DFT results

According to PBEsol, Na2InSbI6 [R3] has a Debye temperature ΘD from the average sound velocity of 100.5 K.

At the PET-OMAD-S+D3(BJ) (machine-learned potential) level, CsYCdCl6 [P312] shows a C44 of 8.24 GPa, a Poisson's ratio (Voigt–Reuss–Hill average) of 0.327, an isotropic aggregate VP of 2.734 km/s, an aggregate shear-wave velocity VS of 1.386 km/s and a Debye temperature ΘD from the average sound velocity of 145.7 K.

At the PET-OMat-S (machine-learned potential) level, Nb2RuNiSn2 [I-42d] (remark: without LO-TO splitting) shows a highest phonon wavenumber at q = 0 (without LO–TO splitting) of 235 cm⁻¹.

At the HSE06+D3(BJ) level, VCl2 [C2/m] (+3% shear strain between [010] and [001]) shows a calculated Eg of 4.08 eV.

At the HSE06 level, Zr8MgAl [P4/m] shows an average volume per atom of 22.3 Å³ per atom.

At the HSE06 level, ordered Mg0.5Hg0.5Te [P-4m2] (-0.5% biaxial strain in the (001) plane) shows a calculated Eg of 1.37 eV.

According to CHGNet 0.3.0 (machine-learned potential), Mg2Zn3S5 [R3m] (+2.25% shear strain between [1-100] and [11-20]) has a total energy per atom referenced to zero strain of 0.555 meV/atom and a shearing stress (τ) of 0.389 GPa.

At the r2SCAN level, ordered AlP0.6As0.4 [I-4m2] (remark: doubtful) shows an electron effective mass of 0.37 m0.

According to vdW-DF3-opt1, SNF [P-421c] (at 4 GPa) has an average volume per atom of 12.3 Å³ per atom.

At the MACE-MPA-0+D3(BJ) (machine-learned potential) level, CsCuSe [Cmcm] (-1.2% uniaxial strain along [100]) shows an average volume per atom of 35.2 Å³ per atom.

According to Hartree-Fock, ordered W0.5Mo0.5S1.5Se0.5 [P3m1] (+3.6% uniaxial strain along [0001], other dimensions held) has a calculated Eg of 5.48 eV.

In the lab, unstrained ZnS (4-layer polytype, P63mc) shows a volume of 19.81 Å³/atom (diffraction). At the r²SCAN+D3(BJ)-ATM level, zinc sulfide (ZnS) [R3m] (+1.5% biaxial strain in the (0001) plane) shows an average volume per atom of 19.8 Å³ per atom.

Experiment gives unstrained Fe3Sn (P63/mmc) a saturation moment per atom of 1.7 μB (single crystal, 2 K, SQUID magnetometry). According to BLYP, D019 Fe3Sn [P63/mmc] (+1% uniaxial strain along [1-100]) has a magnetization M of 1.78 Bohr magnetons per atom.

At the HSE06 level, YMnIrGe2 [F222] shows a calculated Eg of 0.00 eV.

According to MACE-MPA-0 (machine-learned potential), BaSrMgAs2 [Cmc21] (at 1.5 GPa) has an average volume per atom of 29.5 Å³ per atom.

At the r2SCAN level, Li3BrICl [Cc] (+0.75% biaxial strain in the (100) plane) shows a d_max from Li to its first coordination shell of 2.778 Å and a relative change in the (100) interplanar spacing of -0.553 %.